Computed values

cubic Mn₁₃Si₃ [Pm3̄m], substitutional vanadium on the Mn site (site 2 of 4), 1 in 26 by PET-OMat-S (machine-learned potential) → substitution energy -0.6 eV
tetragonal Mg₃RhCu₂ (110) surface [P4/mmm], 4.4 Å film by v2-sregTM → density of states within about 0.2 eV of the Fermi level 0.594 states/eV per atom
CoIn₂, (101)-cut slab, about 8 Å thick, with Ir for the outermost Co by vdW-DF2 → magnetic moment 0.1 μB/atom
La2Zn4Ge2CN [C2/m] by r2SCAN → density of states within about 0.4 eV of the Fermi level 0.251 states/eV per atom, energy of mixing from LaZn2GeN and LaZn2GeC in the Cmcm structure -8.856 meV/atom
monoclinic La₃ScNi₈ [Cm], neutral vacancy on the La sublattice (next to 1 La, 12 Ni and 3 Sc), 36-atom cell by r2SCAN → mean outward shift of the defect site's first shell of neighbours -0.179 Å, largest shift of a host atom 0.924 Å
tetragonal Ta₅WSn₂ [P4̄m2] by r²SCAN-L → density of states within about 0.4 eV of the Fermi level 0.856 states/eV per atom, energy of mixing from W3Sn and Ta3Sn in the Pm-3n structure -39.20 meV/atom
triclinic Sr₈SiGe₃O₁₆ [P1] by r2SCAN → electron effective mass 0.42 m_e
tetragonal RaCrS₂ [P4/nmm] by r2SCAN → lattice constant a 4.678 Å, lattice constant c 9.313 Å, density 5.575 g/cm³, mean distance to the nearest neighbour 2.643 Å, shortest distance between two atoms 2.444 Å
perovskite CaTiO₃ [Pnma], substitutional S on the O site (5-fold site), 1 in 24 by DSH → calculated widest gap near the Fermi level 4.295 eV, calculated gap between filled and empty levels 4.295 eV [measured: undoped CaTiO3 (orthorhombic perovskite, Pnma): band gap = 3.5 eV]
tetragonal YNi₂Al₂ [I4/mmm] by r2SCAN → density of states within about 0.4 eV of the Fermi level 0.696 states/eV per atom
AgCu4Bi [F-43m] by r²SCAN+rVV10 (remark: doubtful) → density of states within about 0.4 eV of the Fermi level 0.216 states/eV per atom
cubic Ti₂FeIr [Fm3̄m] by PBEsol+DMFT → largest lasting moment of a d shell in the paramagnet 0.885 μB, largest instantaneous moment of a d shell 1.869 μB, mass enhancement of the quasiparticles 2.041
tetragonal BaAuIn₂Ge [I4mm], neutral In antisite on the Au site, 25-atom cell, from the pure elements by r2SCAN → formation energy 0.9 eV
triclinic SnGe₁₃ [P1], neutral Sn self-interstitial, 28-atom cell, Sn-rich by r2SCAN (remark: doubtful: a label or description may not fit the structure that was computed) → formation energy 4.2 eV
Ca2NiC2 [P-3m1], neutral C vacancy, 30-atom cell by rev-vdW-DF2 → density of states within about 0.4 eV of the Fermi level 0.537 states/eV per atom
stannite Cu₂ZnSiTe₄, substitutional C on the Si site, 1 in 5 by r²SCAN+rVV10 → substitution energy 3.6 eV
cubic HfZrZn₄ [F4̄3m], substitutional Y on the Hf site, 1 in 4 by LDA → density of states within about 0.4 eV of the Fermi level 0.910 states/eV per atom
cubic V₃W (110) surface [Fm3̄m], 6.4 Å film by r2SCAN → surface energy 2.9 J/m2
orthorhombic Ba₂CdSb₂ [Cmc2₁], neutral vacancy on the Ba sublattice (7-fold site), 30-atom cell, from the pure elements by r2SCAN → formation energy 4.4 eV
monoclinic HfW₃C₄ (010) surface [C2/m], 6.2 Å film by HSE06 (remark: doubtful: it includes the strain energy of another functional's geometry) → surface energy 3.0 J/m2
monoclinic Al₃GaNPAs₂ [Cm] by r2SCAN → volume 18 Å³/atom
PtZn7 [Fm-3m], Ga substituting for Pt, 1 in 4 by PBEsol → substitution energy 1.7 eV
tetragonal TiAgZnIn (110) surface [P4mm], 4.2 Å film by r2SCAN → surface energy 1.2 J/m2
Al5PSb4 [I-4], neutral Sb-on-P antisite, 40-atom cell, from the pure elements by LDA (remark: doubtful: it includes the strain energy of another functional's geometry) → formation energy 0.6 eV